Calculated properties

hexagonal YGe2 in P6/mmm, #191 was studied in DFT-HSE06, where its density of states within about 0.4 eV of the Fermi energy equals 0.405 states/eV per atom. Within PBEsol+SOC, NaLiTiCrSe4 in P2 (2 + 2 superlattice) (remark: doubtful) is found to have a density of states within about 0.4 eV of the Fermi energy of 0.440 states/eV per atom. Within DFT-HSE06, Ni2AlSiGe2 in P1 is found to have a density of states within about 0.4 eV of the Fermi energy of 0.183 states/eV per atom. Within N12, tetragonal MgAlY6C2 in P4/mmm, #123 (2/2 superlattice) is found to have a density of states within about 0.4 eV of the Fermi energy of 0.733 states/eV per atom. Within OFR2, hexagonal Cu3Ru3Ir2 in P-6m2, #187 (1/1 superlattice) is found to have a density of states within about 0.4 eV of the Fermi energy of 1.225 states/eV per atom. Within DFT-HSE06, MgCo2In in P4/mmm is found to have a density of states within about 0.4 eV of the Fermi energy of 0.318 states/eV per atom. Within DFT (LDA), tetragonal Zr4Ag in I4/mmm, #139 is found to have a density of states within about 0.4 eV of the Fermi energy of 1.025 states/eV per atom. trigonal Ru3Co2Ni in P3m1, #156 was studied in DFT-r2SCAN, where its density of states within about 0.4 eV of the Fermi energy equals 0.869 states/eV per atom, its spin polarization around the Fermi energy equals -33.20 % and its maximum site-projected spin moment equals 1.943 μ_B. Within LDA (VWN), AlB2-type lutetium diboride is found to have a density of states within about 0.4 eV of the Fermi energy of 0.289 states/eV per atom. Within AM05, Ir4In3Pb3 in P2/m (1 + 1 superlattice) is found to have a density of states within about 0.4 eV of the Fermi energy of 0.454 states/eV per atom. Within DFT-r2SCAN, orthorhombic InCrFBrCl in Pmmm, #47 (1/1 superlattice) is found to have a density of states within about 0.4 eV of the Fermi energy of 0.148 states/eV per atom, a spin polarization around the Fermi energy of 99.85 % and a maximum site-projected spin moment of 3.765 μ_B. Within MS0, hexagonal Hf2OsIn3 in P6_3/mmc, #194 is found to have a density of states within about 0.4 eV of the Fermi energy of 0.636 states/eV per atom. Within DFT-r2SCAN, tetragonal YGaGe2 in P4/mmm, #123 is found to have a density of states within about 0.4 eV of the Fermi energy of 0.358 states/eV per atom. tetragonal Sc4BC in P-4m2, #115 (2/2 superlattice) was studied in MGGAC, where its density of states within about 0.4 eV of the Fermi energy equals 0.733 states/eV per atom. CaHfSb2 in R-3m was studied in DFT-r2SCAN, where its density of states within about 0.4 eV of the Fermi energy equals 0.198 states/eV per atom. orthorhombic Ta6WIr5 in Cmmm, #65 was studied in BEEF-vdW, where its density of states within about 0.4 eV of the Fermi energy equals 0.918 states/eV per atom. Within rMGGAC, tetragonal PtAuNiGa in P4/mmm, #123 (2/2 superlattice) (remark: doubtful) is found to have a density of states within about 0.4 eV of the Fermi energy of 0.673 states/eV per atom. Zr8FeNiCo2 in P422 (1 + 1 superlattice) was studied in DFT-r2SCAN, where its density of states within about 0.4 eV of the Fermi energy equals 1.063 states/eV per atom. orthorhombic Ca2Pt2Cd in Immm, #71 was studied in DFT-HSE06, where its density of states within about 0.4 eV of the Fermi energy equals 0.325 states/eV per atom. orthorhombic MnCoSi in Pnma, #62 was studied in DFT-HSE06, where its density of states within about 0.4 eV of the Fermi energy equals 0.220 states/eV per atom, its spin polarization around the Fermi energy equals 4.24 % and its maximum site-projected spin moment equals 3.760 μ_B. Measurements on MnCoSi (Pnma) find an ordered moment of 2.2 μB (powder, for Mn, neutron diffraction). tetragonal Y2ZnAl in P4/mmm, #123 was studied in DFT-HSE06, where its density of states within about 0.4 eV of the Fermi energy equals 0.430 states/eV per atom. Within DFT-r2SCAN, rhombohedral BaNi3 in R-3m, #166 is found to have a density of states within about 0.4 eV of the Fermi energy of 0.993 states/eV per atom. Within DFT-PBEsol, tetragonal Pd4CoNi in P4/nmm, #129 is found to have a density of states within about 0.4 eV of the Fermi energy of 1.242 states/eV per atom, a spin polarization around the Fermi energy of -56.93 % and a maximum site-projected spin moment of 2.048 μ_B. monoclinic Hf4V in C2/m, #12 was studied in DFT-HSE06, where its density of states within about 0.4 eV of the Fermi energy equals 0.548 states/eV per atom, its spin polarization around the Fermi energy equals -13.37 % and its maximum site-projected spin moment equals 2.364 μ_B. Within r2SCAN-L, orthorhombic YSn in Cmcm, #63 is found to have a density of states within about 0.4 eV of the Fermi energy of 0.555 states/eV per atom. V3Mo3Sn2 in R32 (1 + 1 superlattice) was studied in DFT-HSE06, where its density of states within about 0.4 eV of the Fermi energy equals 0.392 states/eV per atom. Within DFT-HSE06, monoclinic ZrTiGaC in Pm, #6 (2/2 superlattice) is found to have a density of states within about 0.4 eV of the Fermi energy of 0.297 states/eV per atom. Within DFT-PBEsol, hexagonal U2CuAuSn2 in P-6m2, #187 (1/1 superlattice) is found to have a density of states within about 0.4 eV of the Fermi energy of 1.465 states/eV per atom, a spin polarization around the Fermi energy of 37.90 % and a maximum site-projected spin moment of 2.355 μ_B. NdReGe in P4/nmm was studied in DFT-r2SCAN (remark: doubtful), where its density of states within about 0.4 eV of the Fermi energy equals 1.571 states/eV per atom. orthorhombic Sc2ZnSe in Cmcm, #63 was studied in DFT-PBEsol, where its density of states within about 0.4 eV of the Fermi energy equals 0.681 states/eV per atom. monoclinic Y2SnGe in C2/m, #12 (2/2 superlattice) was studied in DFT-r2SCAN, where its density of states within about 0.4 eV of the Fermi energy equals 0.484 states/eV per atom. RhIn2 in P4/mmm was studied in DFT-r2SCAN, where its density of states within about 0.4 eV of the Fermi energy equals 0.462 states/eV per atom.